DFT results

Crystal, Symmetry, Theory, Cell volume per atom [Å³ per atom], experimental value
fluorite-type SrCl2, Fm-3m, MACE-MPA-0+D3(BJ) (machine-learned potential), 28, volume = 28.23 Å³/atom (diffraction)